crystal, space group, case, theory, remark, average volume per atom [A^3/atom], observed
CaGe₃S₄, Pm, under biaxial strain of +2.4% in the (010) plane, r²SCAN+rVV10, doubtful: this method may have relaxed the cell to another structure than the given one, 21, -
chalcopyrite zinc germanium arsenide, -, under uniaxial strain of -2% in the [100] direction, DFT (PBEsol), -, 22, unstrained ZnGeAs2 (I-42d): volume = 22.40 Å³/atom (diffraction)
InAl₂P₃, I4̄m2, under uniaxial strain of +3% in the [001] direction, DFT (LDA), -, 22, -
MgZnAl, Imma, -, DFT (r2SCAN), -, 17, -
ordered GeS₀.₂Te₀.₈, R3m, -, PET-OMat-S (machine-learned potential), -, 39, -
BaPdGe3, I4mm, at 1 GPa, DFT (PBEsol), -, 21, -
SrAg₂Si₂, I4/mmm, -, WC, -, 20, volume = 20.11 Å³/atom (diffraction)
Ti₄MoAl, P4/mmm, -, HISS, -, 16, -